formula; space group; case; functional; remark; result; observed
tetradymite-type Sb2Te2Se; R-3m; -; hybrid DFT (HSE06); -; calculated least direct gap 0.36 eV; band gap = 0.34 eV (296 K, optical transmission)
BiNaTeS; R3m; -; r²SCAN+rVV10; -; net moment 0.0 μB/atom; -
ZnKCsPH; Cmc2_1; -; DFT (r2SCAN); -; volume 26 Å³/atom; -
Ta2Co3Al; P63/mmc; (10-11) surface; DFT (r2SCAN); -; surface energy 2.7 J/m2; -
HgTe; Pnnm; -; r²SCAN+rVV10; -; "density 8.23 g/cm³; energy above competing phases 9 meV/atom; cohesive energy 1.78 eV/atom"; HgTe (F-43m): density = 8.17 g/cm³, cohesive energy = 295 kJ/mol (heats of formation)
RhPd7S8; Pm; -; DFT (r2SCAN); -; calculated least direct gap 0.32 eV; -
GaBe2GeSiN5; C2; -; DFT (r2SCAN); -; calculated band gap 4.0 eV; -
NbAu3Te4; P-43m; -; HSE06 with spin-orbit coupling; -; "excess of the least direct gap over the band gap by HSE06 with spin-orbit coupling 0.29 eV; narrowing of HSE06's band gap by spin-orbit coupling 0.11 eV"; -
TaScMn2O6; P1; -; r²SCAN+U; -; energy of the cheapest swap of two unlike atoms 0.01 eV; -
BaGaI3; Pnma; -; hybrid DFT (HSE06); -; volume 43 Å³/atom; -
Bi4LiS7; P1; (11-1) face; r²SCAN+rVV10; -; surface energy 0.4 J/m2; -
HgMnTe2; P-4m2; -; hybrid DFT (HSE06); -; calculated band gap 1.5 eV; -
TiGaO3F; P4/m; -; DFT (r2SCAN); -; energy of formation -2.8 eV/atom; -
K2NiF4-type Ba2RuO4; I4/mmm; -; DFT (r2SCAN); -; volume 15 Å³/atom; -
Be3Ga2Si6O18; P6/mcc; -; DFT-PBEsol; with most of the surface rearranged; "mean surface energy of the equilibrium shape 1.49 J/m²; share of the equilibrium shape on its main form of face 53 %; flatness of the equilibrium shape 1; elongation of the equilibrium shape 1; sphericity of the equilibrium shape 0.95; formation energy of a 5 nm particle -2.543 eV per atom"; -
ThKAsSe; R3m; -; hybrid DFT (HSE06); -; "calculated least direct gap 2.38 eV; calculated band gap with spin-orbit coupling 2.19 eV"; -
Pd5Se4; P42/m; -; DFT (r2SCAN); -; net moment 0.0 μB/atom; -
Zn8B12O25; P-43m; -; r²SCAN+rVV10; -; net moment 0.0 μB/atom; -
Na3Ca2NbO6; Fddd; neutral Nb vacancy; DFT (r2SCAN); -; change of the net moment by a vacancy 1 μB; -
Zn4PS2Br; I-4; (100) face; DFT (r2SCAN); -; surface energy 0.8 J/m2; -
SnGdI8O23Cl; P1; -; r²SCAN+rVV10; -; "density 5.08 g/cm³; energy above competing phases 45 meV/atom; cohesive energy 3.24 eV/atom"; -
Zr5Si3C; P6_3/mcm; (21-30) face; DFT (r2SCAN); -; work function 4.4 eV; -
Al2SiSe; R32; -; hybrid DFT (HSE06); -; energy of formation -0.2 eV/atom; -
Ta3HfSiB3O16; P-4m2; -; DFT (r2SCAN); -; net moment 0.0 μB/atom; -